Computed values

GGA-PBEsol predicts that Pb2Ti2P3F3 (space group Pmmm) (under biaxial strain of -4.5% in the (001) plane) has a maximum first-shell bond length around lead of 3.079 Å and a (001) out-of-plane strain of 3.377 %. PET-MAD-S 1.6 (machine-learned potential) gives Zr4S5TeSe2 (space group Cm) a bulk modulus of 41 GPa. GGA-PBEsol predicts that LiReSbBi (space group I4/mmm) has an E_form of 0.3 eV per atom. GGA-PBEsol gives spinel magnesium gallium oxide a relative total energy (R3m phase taken as zero) of -17.10 meV atom⁻¹. HSE03 predicts that BaSrHf2O6 (space group Imm2) (pressurized to 20 GPa) has a theoretical direct gap E_g,dir of 5.451 eV. GGA-PBE predicts that Sr3ZrTi2O9 (space group P-3m1) has an effective mass of electrons of 0.60 m0. PBE+rVV10L predicts that cobalt digermanide (CoGe2) (space group Cmce) has a theoretical E_gap of 0.0 eV. When CoGe2 (phase not stated) is measured, the band gap is 0 eV (metallic, no gap). revPBE+D3(BJ) predicts that L12 AuAg3 (space group Pm-3m) has a N(E) within ~0.2 eV of E_F of 0.252 states/eV per atom, an arithmetic mean of the Voigt and Reuss shear moduli of 43.31 GPa, a modulus of elasticity (Hill average) of 117.5 GPa, a second-order elastic constant C11 of 167.7 GPa, a second-order elastic constant C12 of 121.0 GPa and a second-order elastic constant C44 of 65.39 GPa. PET-MAD-S 1.6 (machine-learned potential) gives ordered Na0.4Li0.6F (space group I4/mmm) (under biaxial strain of -3% in the (001) plane) an atomic volume of 10 Å3/atom. GGA-PBEsol predicts that Si5C3Ge2 (space group R3m) (under +2.25% shear between [0001] and [1-100]) has a N(E) within ~0.2 eV of E_F of 0.232 states/eV per atom, an E_strain of 0.469 meV atom⁻¹ and a shear stress τ of 0.523 GPa. SevenNet-0 (machine-learned potential) gives HfTaO4 (space group P-4m2) an atomic volume of 11 Å3/atom. r²SCAN predicts that GeSi7 (space group Cm) (started as Cm) (remark: doubtful: it includes the strain energy of another functional's geometry) has a relative total energy (P1 phase taken as zero) of -0.12 meV atom⁻¹. PET-MAD-S 1.6+D3(BJ) (machine-learned potential) predicts that CdPtCl6 (space group R-3m) has a softest optical mode frequency at q = 0 (negative if unstable) of -44.80 cm-1. GGA-PBE gives MoSiO4 (space group Cmmm) an atomic volume of 10 Å3/atom. GGA-PBEsol gives α-silver orthovanadate (-2.25% equibiaxial strain in (001), other strain components zero) (remark: without LO-TO splitting) a top zone-centre optical mode of 813 cm-1. In experiments on unstrained Ag3VO4 (C2/c), the highest zone-centre phonon is 822 cm⁻¹ (powder, 295 K, Raman spectroscopy). PET-OMat-S (machine-learned potential) gives Mn7FeNi8 (space group Fmmm) a softest optical mode frequency at q = 0 (negative if unstable) of 102.0 cm-1.